Calculated properties

hexagonal LiO (space group No. 194) (-1% (11-20) biaxial strain) was studied in r²SCAN, where its εs equals 8.3.
Within SevenNet-l3i5 (machine-learned potential), Au2 Cu1 In2 Sb1 (space group No. 115) is found to have a lowest ω_opt(Γ) (< 0 if imaginary) of 15.34 cm⁻¹.
Within HISS, Mg2 Mn3 O8 (space group No. 186) (remark: doubtful: the cells may differ in a second way, such as a distortion that only some of them made, so their differences needn't come from the stated change) is found to have a calculated band gap Eg of 4.11 eV.
Ni2Co3Pd (space group P-6m2) (-1.5% biaxial strain in the (11-20) plane, other dimensions held) was studied in PBEsol, where its lowest ω_opt(Γ) (< 0 if imaginary) equals 76.43 cm⁻¹.
BaPtSO6 (space group P312) was studied in GW (G0W0 from HSE06), where its calculated min. direct gap equals 4.822 eV.
Within r²SCAN, ordered Ba0.5Sr0.5F (space group No. 166) is found to have an average volume per atom of 28.3 Å³ per atom.
Within PBEsol, Ni2 Zn3 Zr1 (space group No. 191) is found to have a B0 of 151 GPa.
Within PBEsol, Ga2 Ge1 O4 (space group No. 40) (+2% (010) biaxial strain) is found to have an average volume per atom of 14.9 Å³ per atom.
Within PBEsol, Ag4 Ga1 Ge1 Pt2 (space group No. 187) is found to have a heat of formation of -0.14 eV per atom.
Ag1 Ba1 Ca1 Ir1 N1 (space group No. 74) (-0.5% (001) biaxial strain) was studied in HSE06 (remark: without LO-TO splitting), where its highest phonon wavenumber at q = 0 (without LO–TO splitting) equals 856 cm⁻¹.
Ge2 Pd3 Ru3 Si1 (space group No. 38) was studied in PBEsol, where its average volume per atom equals 14.2 Å³ per atom.
Within SevenNet-0 (machine-learned potential), Al1 Nb3 Ru4 (space group No. 65) (remark: doubtful: it relaxed to a cell whose proportions differ from the given one's by over 8%; without LO-TO splitting) is found to have a highest phonon wavenumber at q = 0 (without LO–TO splitting) of 269 cm⁻¹.
Al1 As3 Ga3 P1 (space group No. 160) (-2.4% (11-20) biaxial strain) was studied in HSE06, where its calculated min. direct gap equals 1.754 eV, its E(ε) − E(0) equals 13.86 meV/atom and its average in-plane stress (tensile positive) equals -4.238 GPa.
CoAg4Sn (space group C2/m) was studied in GAM, where its average volume per atom equals 18.4 Å³ per atom.
Within PBEsol, Ac3 H3 Li1 Na2 Sb3 (space group No. 155) is found to have a B0 of 53 GPa.
Within MACE-MPA-0 (machine-learned potential), Ag1 Al5 (space group No. 1) is found to have a VRH shear modulus G of 12.20 GPa, a Hill Young's modulus EH of 34.73 GPa, a VRH Poisson's ratio of 0.423, an aggregate compressional wave velocity VP of 4.780 km/s, an isotropic aggregate VS of 1.743 km/s and a ΘD (elastic) of 230.4 K.
CaRhNiSi2 (space group I-4m2) (+2.4% uniaxial strain along [110]) was studied in HSE06, where its average DOS within approximately ±0.2 eV of the Fermi level equals 0.454 states/eV per atom, its E(ε) − E(0) equals 2.719 meV/atom and its uniaxial stress (+ tensile, − compressive) equals 2.032 GPa.
Within LDA, Al1 Pt1 Sn1 (space group No. 216) is found to have a stiffness matrix element C44 of 40.31 GPa, a Drude plasma energy ħω_p averaged over directions of 7.090 eV, a directionally averaged resistivity–mean free path product of 10.53 10⁻¹⁶ Ω m², a VRH Poisson's ratio of 0.371, an aggregate compressional wave velocity VP of 4.324 km/s and an isotropic aggregate VS of 1.955 km/s.
Al1 As1 Ga4 P4 (space group No. 119) was studied in HSE06, where its calculated band gap Eg equals 2.11 eV.
Within rSCAN, Ag1 Cs1 Po1 (space group No. 129) is found to have an average volume per atom of 38.8 Å³ per atom.
Mo2 S1 Se2 Te1 (space group No. 156) was studied in LDA, where its average DOS within approximately ±0.2 eV of the Fermi level equals 0.404 states/eV per atom.
Within HSE03, Ag1 Sn2 Te3 (space group No. 71) (+3% [010] uniaxial strain, lateral dimensions fixed) is found to have a calculated band gap Eg of 0.00 eV.
Cd3 Mg1 Se1 Te3 (space group No. 25) was studied in PBEsol, where its me* equals 0.08 m₀.
Na1 S1 Se1 Y1 (space group No. 160) was studied in PBEsol, where its me* equals 0.51 m₀.
C2 O2 Rb1 S4 Sc1 (space group No. 2) was studied in r2SCAN+D3(BJ)-ATM (remark: doubtful), where its hole conductivity effective mass (directional harmonic mean) equals 1.109 m₀.
Within PBEsol, B1 SrO (-1.2% (110) biaxial strain) is found to have an E(ε) − E(0) of 3.150 meV/atom and an average in-plane stress (tensile positive) of -2.371 GPa.
Within vdW-DF-cx, Ca2SiO4 (space group Pbam) is found to have a heat of formation of -3.15 eV per atom. In experiments on Ca2SiO4 (phase not stated), the formation enthalpy is -2328.4 kJ/mol (298 K).
Within r²SCAN, Hf2N2O (space group I4/mmm) is found to have a VRH shear modulus G of 46.36 GPa, a Hill Young's modulus EH of 127.7 GPa, a stiffness matrix element C11 of 215.4 GPa, a stiffness matrix element C12 of 151.1 GPa and a stiffness matrix element C13 of 137.0 GPa.
Within r²SCAN, Ge8 Si1 Sn3 (space group No. 156) ([11-20]–[0001] shear strain: +2.25%) is found to have a lowest ω_opt(Γ) (< 0 if imaginary) of 34.83 cm⁻¹.
Within rSCAN, In2Ga2SbAs3 (space group P3m1) is found to have an average DOS within approximately ±0.2 eV of the Fermi level of 0.021 states/eV per atom.
Hf2 S2 Se4 Ti1 (space group No. 156) (-4.5% (0001) biaxial strain) was studied in r2SCAN+D3(BJ), where its lattice strain Δd/d0 of the (0001) planes equals 1.924 %.
Ag1 Al1 Se2 (space group No. 84) was studied in DD-PBE0+SOC, where its calculated min. direct gap equals 4.286 eV. When Ag1 Al1 Se2 (I-42d) is measured, the band gap is 2.55 eV.